Computed values

Sc6PdSi2 in P31m | r2SCAN (remark: doubtful: the cell's symmetry or starting geometry may have kept it from a lower structure) | lattice parameter a: 7.345 angstrom | c-axis length: 3.946 angstrom
Sc4SbS3 in P6_3/mmc, manganese substituting for antimony, 1-in-6 replacement | r2SCAN | lattice parameter a: 3.717 angstrom | c-axis length: 25.75 angstrom | average distance from the dopant site to its 6 nearest neighbors: 2.975 angstrom | volume change per atom: -0.592 %
tetragonal Rb2KInF6, germanium substituting for indium, 1-in-4 replacement | r2SCAN | lattice parameter a: 6.333 angstrom | c-axis length: 9.221 angstrom | average distance from the dopant site to its 6 nearest neighbors: 1.995 angstrom | volume change per atom: -0.959 %
Sc5NO5 in C2/m | r2SCAN | lattice parameter a: 9.940 angstrom | cell length b: 4.353 angstrom | c-axis length: 6.235 angstrom
RuB2 in Pmmn, Ga substituting for B, 12.5% Ga | r2SCAN | lattice parameter a: 2.959 angstrom | cell length b: 4.813 angstrom | c-axis length: 4.141 angstrom | volume change per atom: 9.459 %
InAl4As3Sb2 in C2, beryllium substituting for aluminum (next to 2 As and 2 Sb), 1-in-12 replacement | r2SCAN | lattice parameter a: 13.17 angstrom | cell length b: 5.901 angstrom | c-axis length: 9.367 angstrom | average distance from the dopant site to its 4 nearest neighbors: 2.390 angstrom | volume change per atom: -1.667 %
SrAgZn2In in C2, palladium substituting for silver, 1-in-5 replacement | r2SCAN | lattice parameter a: 6.235 angstrom | cell length b: 11.56 angstrom | c-axis length: 4.397 angstrom | average distance from the dopant site to its 5 nearest neighbors: 2.639 angstrom | volume change per atom: -0.603 %
SiO2 in P6322, Se substituting for Si, 1 in 12 | r2SCAN | lattice parameter a: 4.982 angstrom | c-axis length: 8.807 angstrom | average distance from the dopant site to its 4 nearest neighbors: 1.899 angstrom | volume change per atom: 0.146 %
rock salt strontium polonide | r2SCAN | lattice parameter a: 6.857 angstrom | theoretical density: 6.110 g/cm3 | mean nearest-neighbour distance: 3.429 angstrom | mean nearest-neighbour (NN) distance of polonium for a coordination number of 6: 3.429 angstrom; vs lab value: a = 6.796 Å, density = 6.3 g/cm³ (halite type)
L12 AuCu3 in Pm-3m, W substituting for Cu, 1 in 24 | r2SCAN | lattice parameter a: 3.752 angstrom | average distance from the dopant site to its 12 nearest neighbors: 2.668 angstrom | volume change per atom: 1.194 %
Sr2MgPd3Ge4 in C222, Ba substituting for Sr, 1 in 6 | r2SCAN | lattice parameter a: 6.243 angstrom | cell length b: 6.244 angstrom | c-axis length: 10.61 angstrom | average distance from the dopant site to its 16 nearest neighbors: 3.437 angstrom | volume change per atom: 1.114 %
Au3Ag7Al in P3 | r2SCAN | lattice parameter a: 5.716 angstrom | c-axis length: 7.027 angstrom
Sr2NbO4 in I4/mmm, indium substituting for niobium, 1-in-5 replacement | r2SCAN | lattice parameter a: 4.050 angstrom | c-axis length: 12.61 angstrom | average distance from the dopant site to its 6 nearest neighbors: 2.117 angstrom | volume change per atom: 1.269 %
TiWP2 in P-3m1 | r2SCAN | lattice parameter a: 3.235 angstrom | c-axis length: 6.499 angstrom
Al3NPAs in P1, antimony substituting for phosphorus (site 2 of 2), 1-in-8 replacement | r2SCAN | lattice parameter a: 3.652 angstrom | cell length b: 6.036 angstrom | c-axis length: 9.750 angstrom | average distance from the dopant site to its 4 nearest neighbors: 2.539 angstrom | volume change per atom: 1.753 %
La5Sn3I in P6_3/mcm, selenium substituting for iodine, 1-in-4 replacement | r2SCAN | lattice parameter a: 9.751 angstrom | c-axis length: 7.183 angstrom | average distance from the dopant site to its 8 nearest neighbors: 3.194 angstrom | volume change per atom: -0.489 %
MgYAu2 in P4/mmm | r2SCAN | lattice parameter a: 3.438 angstrom | c-axis length: 6.900 angstrom | theoretical density: 10.33 g/cm3 | mean nearest-neighbour distance: 2.943 angstrom | mean nearest-neighbour (NN) distance of gold for a coordination number of 14: 3.180 angstrom
Ir5Rh3 in P4/mmm | r2SCAN | lattice parameter a: 2.711 angstrom | c-axis length: 15.35 angstrom
Be17Hf2 in R-3m, zirconium substituting for hafnium, 1-in-4 replacement | r2SCAN | lattice parameter a: 7.479 angstrom | c-axis length: 10.91 angstrom | average distance from the dopant site to its 19 nearest neighbors: 2.761 angstrom | volume change per atom: 0.475 %
L12 ZrRh3 | r2SCAN | lattice parameter a: 3.930 angstrom; vs lab value: a = 3.921 Å (Cu3Au type)
Ti8CN4 in P-4m2, Nb substituting for Ti (site 4 of 4), 1 in 16 | r2SCAN | lattice parameter a: 4.208 angstrom | c-axis length: 8.623 angstrom | average distance from the dopant site to its 3 nearest neighbors: 2.167 angstrom | volume change per atom: 0.510 %
yttrium fluoroselenide in Pnma, sulfur substituting for selenium, 1-in-8 replacement | PBEsol | lattice parameter a: 11.36 angstrom | cell length b: 4.037 angstrom | c-axis length: 5.525 angstrom | average distance from the dopant site to its 5 nearest neighbors: 2.810 angstrom | volume change per atom: -0.764 %
Pd2InSb in P-6m2, tin substituting for indium, 1-in-8 replacement | r2SCAN | lattice parameter a: 4.105 angstrom | c-axis length: 5.547 angstrom | average distance from the dopant site to its 6 nearest neighbors: 2.732 angstrom | volume change per atom: 0.077 %
Mg2Ag2In, slab cut parallel to the (100) plane, ca. 8 Å thick, in the ordered crystal's own setting | PBEsol | lattice parameter a: 3.436 angstrom | cell length b: 7.521 angstrom | mean nearest-neighbour distance: 2.783 angstrom | out-of-plane distance between the outermost atoms: 6.013 angstrom
CrIr5 in Cmmm, tungsten substituting for chromium, 1-in-6 replacement | PBEsol | lattice parameter a: 3.801 angstrom | cell length b: 11.38 angstrom | c-axis length: 3.811 angstrom | average distance from the dopant site to its 12 nearest neighbors: 2.688 angstrom | volume change per atom: 0.828 %
InBiO4 in P2/c | HSE06 | lattice parameter a: 4.913 angstrom | cell length b: 5.881 angstrom | c-axis length: 5.372 angstrom
magnesium orthosilicate in P-3m1, indium substituting for silicon, with 12.5% indium | r2SCAN | lattice parameter a: 5.946 angstrom | c-axis length: 4.853 angstrom | average distance from the dopant site to its 4 nearest neighbors: 2.029 angstrom | volume change per atom: 1.937 %
Ca2Pd4AlGe3 in P-4m2 | r2SCAN | lattice parameter a: 4.206 angstrom | c-axis length: 10.53 angstrom
wurtzite ZnSe in P63mc, C substituting for Zn, 1 in 18 | r2SCAN | lattice parameter a: 3.985 angstrom | c-axis length: 6.543 angstrom | average distance from the dopant site to its 4 nearest neighbors: 2.312 angstrom | volume change per atom: -1.163 %
GaAlBP3 in P3m1, As substituting for P (next to 1 B), 1 in 27 | r2SCAN | lattice parameter a: 3.654 angstrom | c-axis length: 9.118 angstrom | mean shortest interatomic distance from the doping site: 2.063 angstrom | volume change per atom: 0.450 %
Bi4As2S3 in P-3m1 | r2SCAN+D3(BJ) | lattice parameter a: 4.103 angstrom | c-axis length: 16.21 angstrom
digallium triselenide in C2/m, germanium substituting for gallium (4-fold site), 1-in-12 replacement | r2SCAN+D3(BJ) | lattice parameter a: 13.54 angstrom | cell length b: 3.683 angstrom | c-axis length: 10.14 angstrom | average distance from the dopant site to its 4 nearest neighbors: 2.553 angstrom | volume change per atom: -0.077 %